Calculated properties

## SnCdSSe (Pmm2)
mBJ results
conduction-band effective mass: 0.54 m0

## orthorhombic Ba$_3$Ti$_2$SnO$_9$ (Cmm2), -1.2% axial strain in the [010] direction
RPBE results
strain energy: 1.449 meV/atom
uniaxial tensile stress (negative in compression): -2.713 GPa

## trigonal TiS$_2$ (P-3m1), biaxial ε$_∥$ = +2.4%, (0001) plane
GFN1-xTB (tight binding) results
remark: doubtful: it relaxed to a cell whose proportions differ from the given one's by over 8%
computed energy band gap: 0.0 eV
experiment: unstrained TiS2 (1T, P-3m1): band gap 0.17 eV

## rhombohedral CuAsF$_4$ (R-3m)
TPSS results
conduction-band effective mass: 1.13 m0

## C36 NbCo$_2$ (P6$_3$/mmc)
GGA-PBEsol results
volume: 12 Å3/atom
experiment: NbCo2 (Fd-3m): volume 12.95 Å³/atom (diffraction)

## cubic Mg$_2$Sn
r2SCAN meta-GGA results
volume: 26 Å3/atom
experiment: volume 25.80 Å³/atom (diffraction)

## tetragonal AgKBr$_2$ (P4/mmm)
PBE+D3(BJ) results
formation enthalpy: -1.1 eV/atom

## cubic ScRh (Pm-3m), constrained to the YRh lattice
PET-OMat-S (machine-learned potential) results
polycrystalline P-wave velocity: 4.146 km/s
transverse wave speed c$_T$ in a polycrystalline solid: 2.365 km/s
θ$_D$ from elastic constants: 287.2 K
experiment: unstrained ScRh (CsCl type, Pm-3m): Debye temperature 409 K (calorimetric, extrapolated to 0 K)

## Ba2ZrGeO6 (Amm2)
r2SCAN+rVV10 results
computed energy band gap: 2.9 eV

## rhombohedral Ga$_5$PAs$_2$Sb$_2$ (R3m), under 4.5 GPa
GGA-PBE results
cell length a: 4.066 angstrom
unit-cell edge length c: 49.97 angstrom
density: 5.383 g/cm3
mean nearest-neighbour (NN) spacing: 2.443 angstrom
shortest bond length from As to its first coordination sphere: 2.428 angstrom
maximum first-shell bond length around arsenic: 2.472 angstrom

## monoclinic PtNiGeSi (Pm), under 10 GPa
SCAN results
volume: 13 Å3/atom

## rhombohedral CoSnO$_3$ (R-3)
GGA-PBEsol results
magnetic moment: 0.0 μB/atom

## orthorhombic TaNbO$_5$ (Pmn2$_1$)
GGA-PBEsol results
formation enthalpy: -2.8 eV/atom

## tetragonal HfSiO$_4$ (I-4m2), constrained to the HfTiO$_4$ lattice
GGA-PBE results
frequency of the lowest Γ-point optical mode (negative values denote imaginary frequencies): -264.4 cm⁻¹
ε$_∞$ (isotropic average): 4.002
experiment: unstrained HfSiO4 (phase not stated): electronic permittivity 3.8

## Al3B5N8 (Pmm2), at 4.5 GPa
rev-vdW-DF2 results
maximum first-shell bond length around nitrogen: 1.709 angstrom
ΔV/V$_0$: -8.837 %

## monoclinic BiSb$_3$SeTe$_5$ (Cm)
PBE+D3(BJ) results
formation enthalpy: -0.2 eV/atom

## CdBr$_2$, sheet, constrained to the CdCl$_2$ lattice
GGA-PBE results
computed E$_g$ (direct): 3.247 eV

## monoclinic CsCrP$_2$Se$_7$ (C2)
PBE0 results
largest atomic spin magnetic moment: 3.153 Bohr magnetons

## B-Nb$_2$O$_5$
PBE0@PBE results
computed energy band gap: 5.3 eV
experiment: Nb2O5 (phase not stated): band gap 3.4 eV (approximate)

## SrCdF4 (R-3m)
PET-MAD-S 1.6 (machine-learned potential) results
elastic stiffness coefficient c$_{44}$: 38.81 GPa
Poisson's ratio (Voigt–Reuss–Hill average): 0.348
polycrystalline P-wave velocity: 5.006 km/s
transverse wave speed c$_T$ in a polycrystalline solid: 2.419 km/s
θ$_D$ from elastic constants: 332.1 K

## tetragonal LiBPbO$_4$ (I-4)
DFT-LDA results
conduction-band effective mass: 0.60 m0

## TiSiO4 (F-43m)
PBEsol+U results
remark: doubtful
hole effective mass (harmonic mean over directions): 1.661 m0

## orthorhombic ordered W$_{0.5}$Mo$_{0.5}$ (Cmme), biaxial ε$_∥$ = -1.6%, (001) plane
DFT-LDA results
DOS within ~0.2 eV of E$_F$: 0.549 states/eV per atom
mean in-plane normal stress in the tension-positive convention: -9.253 GPa

## monoclinic GeHf$_2$N$_4$ (P2$_1$/m)
r2SCAN meta-GGA results
computed E$_g$ (direct): 2.032 eV

## monoclinic ScRh$_6$C$_2$S$_2$ (Pm)
rSCAN results
DOS within ~0.4 eV of E$_F$: 0.528 states/eV per atom

## hexagonal WRh (P-6m2)
GGA-PBEsol results
density: 16.38 g/cm3
mean nearest-neighbour (NN) spacing: 2.719 angstrom
cell length a: 2.760 angstrom
unit-cell edge length c: 4.406 angstrom
average of the 12 shortest interatomic distances from the Rh site: 2.739 angstrom

## ZrTiGeSi3 (C2), -2% biaxial strain in the (001) plane
GGA-PBEsol results
DOS within ~0.2 eV of E$_F$: 0.356 states/eV per atom

## La2YTaO7 (Cmmm), at 7.5 GPa
SCAN results
computed energy band gap: 3.6 eV

## hexagonal TiWCS (P-6m2)
PET-OMat-S (machine-learned potential) results
Voigt–Reuss–Hill shear modulus: 89.73 GPa
Young's modulus (Voigt–Reuss–Hill average): 233.1 GPa
elastic stiffness coefficient c$_{11}$: 322.1 GPa
elastic stiffness coefficient c$_{12}$: 106.2 GPa
elastic stiffness coefficient c$_{13}$: 132.7 GPa
elastic stiffness coefficient c$_{33}$: 354.9 GPa

## hexagonal GaN (P6$_3$/mmc)
revTPSS results
volume: 10 Å3/atom
experiment: GaN (P63mc): volume 11.52 Å³/atom (diffraction)

## orthorhombic Ta$_5$Nb (Pmmm)
GGA-PBE results
DOS within ~0.2 eV of E$_F$: 1.169 states/eV per atom

## trigonal SnSi$_5$C$_6$ (P3m1), biaxial ε$_∥$ = -1.2%, (0001) plane
PBE+D3 results
hole effective mass (harmonic mean over directions): 0.613 m0